DFT results

[DFT (PBE)] FeCoPtNi (Pmmm), at 6 GPa: unit-cell parameter a = 3.604 Å, b = 3.621 Å, unit cell dimension c = 3.708 Å, ρ_calc = 12.65 g/cm³, mean nearest-neighbor separation = 2.555 Å, shortest bond length from Co to its first coordination sphere = 2.555 Å
[DFT (PBE)] ordered Hg0.5Zn0.5O (P3m1): ρ_calc = 8.239 g/cm³, mean nearest-neighbor separation = 2.062 Å, unit-cell parameter a = 3.412 Å, unit cell dimension c = 17.86 Å, mean bond length between the Hg site and its 4 nearest neighbours = 2.271 Å
[PBE+D3(BJ)] TiSn2S3Se3 (P3m1), (0001) biaxial strain, ε = +1.6% (remark: doubtful: the gap is so narrow that the bands may be inverted): harmonic average of the effective mass of holes over crystal directions = 0.692 m_e
[DFT-LDA] CdHg5Te6 (C2): theoretical minimum direct energy gap = 0.459 eV
[r2SCAN meta-GGA] Mg2Sn (dimagnesium stannide) (Fm-3m), lattice parameters set to Mg2Pb values (remark: doubtful: the gap is so narrow that the bands may be crossed or inverted): theoretical minimum direct energy gap = 1.837 eV [observed: unstrained Mg2Sn (Fm-3m): smallest direct gap 1.2 eV]
[DFT-LDA] PbSnS2 (Pmc2_1) (remark: doubtful: it includes the strain energy of another functional's geometry): relative energy vs. the Cm polymorph = -10.64 meV/atom
[PBE+D4] In3P2Sb (P3m1): ΔEf = -0.11 eV/atom
[DFT (PBE)] zinc-blende GaSb (F-43m) (remark: without LO-TO splitting): highest Γ-point phonon frequency = 210 1/cm [observed: highest zone-centre phonon 225.6 cm⁻¹ (zinc blende, Raman scattering)]
[DFT-LDA] ordered W0.25Mo0.75Se2 (P-6m2): mean atomic volume = 19.6 A^3/atom
[DFT (PBE)] CoNi2Si6 (P-3m1), (0001) biaxial strain, ε = -3%: average DOS within approximately ±0.2 eV of the Fermi level = 0.167 states/eV per atom, total energy per atom referenced to zero strain = 25.87 meV/atom, average in-plane normal stress (+ tensile, − compressive) = -11.65 GPa
[DFT (PBE)] Hf2CN (P4/mmm): elastic constant C13 = 104.6 GPa, elastic constant C33 = 543.1 GPa, elastic constant C44 = 176.9 GPa
[r2SCAN meta-GGA] ordered Ta0.5Nb0.5Co2 (R-3m), nonmagnetic calculation: average DOS within approximately ±0.4 eV of the Fermi level = 1.377 states/eV per atom
[DFT (PBEsol)] CeIrSi3 (I4mm): largest atomic spin magnetic moment = 0.261 Bohr magnetons
[PET-OMAD-S (machine-learned potential)] ordered In2CTe0.5Se0.5 (R3m): mean atomic volume = 23.1 A^3/atom
[DFT (PBEsol)] Pb2FeNbO6 (P4/mmm), on the lattice of Ba2FeNbO6: magnetic moment = 0.41 μB/atom
[SevenNet-0 (machine-learned potential)] Ge15C (Amm2): bulk modulus B0 = 51 GPa
[DFT-LDA] CdSiSeTe2 (R3m): elastic constant C44 = 9.80 GPa
[HSE06 hybrid DFT] ordered In0.5Ga0.5Se, free-standing 2D crystal (remark: doubtful): IP = 6.56 eV
[HSE06 hybrid DFT] CoNiBr4, free-standing 2D crystal, +2.25% in-plane biaxial strain: magnetic moment = 0.83 μB/atom
[DFT (PBE)] Mn9FeGa16 (R3m): unit-cell parameter a = 12.79 Å, unit cell dimension c = 7.987 Å
[SevenNet-0 (machine-learned potential)] Rb2AuCuO2 (C2/m): ΔEf = -0.93 eV/atom
[DFT (PBE)] ordered ZnSn0.5Ge0.5O3 (R3): G_VRH = 82.08 GPa, Hill Young's modulus EH = 213.6 GPa, elastic constant C11 = 320.6 GPa, elastic constant C12 = 142.1 GPa, elastic constant C13 = 109.4 GPa
[CHGNet 0.3.0 (machine-learned potential)] Cu2Ni3SbO8 (R-3m): elastic constant C44 = 20.16 GPa, VRH Poisson's ratio = 0.418, polycrystalline P-wave velocity = 4.622 km/s, shear sound speed (polycrystalline) = 1.737 km/s, Debye temperature from elastic wave velocities = 264.9 K
[PBE+D3(BJ)] ordered In0.75Al0.25As (R3m), (0001) biaxial strain, ε = -2.4%: mean atomic volume = 26.4 A^3/atom